HSE06 run on SnSe, sheet finished: valence band maximum below the vacuum level = 4.4 eV
GGA-PBE run on La2NP (R-3m, rhombohedral), +0.5% biaxial strain in the (0001) plane finished: energy relative to the unstrained structure = 0.544 meV per atom, half-trace of the in-plane stress tensor (compression negative) = 0.799 GPa
SevenNet-0 (machine-learned potential) run on Ba2AgInO4 (P4/mmm, tetragonal) finished: C44 = 8.61 GPa, ν (Hill average) = 0.354
r²SCAN run on 4H-carborundum finished: formation energy from the elements = -0.4 eV/atom; vs measured: formation enthalpy -66.6 kJ/mol (4H)
GGA-PBEsol run on ThOs2Ge2 (I4/mmm, tetragonal) finished: C33 = 277.8 GPa, C44 = 82.64 GPa, ν (Hill average) = 0.310, v_L (polycrystal) = 4.543 km/s, transverse elastic wave velocity in the polycrystal = 2.382 km/s, Debye temperature (elastic) = 302.5 K
RPBE run on gallium monoselenide, 2D slab, on the lattice of GaS finished: hole effective mass (harmonic mean over directions) = 0.256 m₀
EAM (force field) run on CuAl5 (P-3m1, trigonal), -3% uniaxial strain along [0001] finished: energy relative to the unstrained structure = 3.609 meV per atom, σ (uniaxial, tension positive) = -2.413 GPa
GGA-PBEsol run on CaMnN2 (P63/mmc, hexagonal), spins alternating (10-10) planes finished: maximum local spin moment = 2.448 μ_B
MACE-MPA-0 (machine-learned potential) run on Mg6S3SeTe2 (Pmm2) finished: formation energy from the elements = -1.2 eV/atom
GGA-PBE run on Cu4SnSiO8 (P2/m, monoclinic), -3% biaxial strain in the (001) plane (remark: doubtful: the average over energy may be far from the value at the Fermi level itself, and can even change the other way) finished: near-Fermi-level density of states (DOS, window half-width ≈ 0.4 eV) = 0.549 states/eV per atom
PET-OMat-S (machine-learned potential) run on SiO2 (P6222), at 4 GPa finished: enthalpy relative to the P41212 phase = 11.95 meV per atom
rigid-ion Morse (force field) run on Sr2CaTi2O7 (I4mm, tetragonal) (remark: without LO-TO splitting) finished: highest Γ-point phonon frequency = 709 1/cm
PET-MAD-S 1.6 (machine-learned potential) run on GaAlPSb (Cm, monoclinic) finished: G_Hill = 36.93 GPa, Hill Young's modulus E_H = 92.87 GPa, ν (Hill average) = 0.257, empirical Vickers hardness estimate = 5.576 GPa, v_L (polycrystal) = 5.171 km/s, transverse elastic wave velocity in the polycrystal = 2.955 km/s
r²SCAN run on Si (Ia-3) (remark: without LO-TO splitting) finished: highest Γ-point phonon frequency = 462 1/cm; vs measured: Si (diamond cubic, Fd-3m): highest zone-centre phonon 520 cm⁻¹ (single crystal, micro-Raman)
vdW-DF run on AuO2 (Cmcm) finished: volume per atom = 15 Å3/atom
PET-OMat-S (machine-learned potential) run on lithium aluminum diselenide (R3m, rhombohedral) finished: G_Hill = 16.09 GPa, Hill Young's modulus E_H = 41.26 GPa, C11 = 70.06 GPa, C12 = 28.37 GPa, C13 = 13.39 GPa, C33 = 45.27 GPa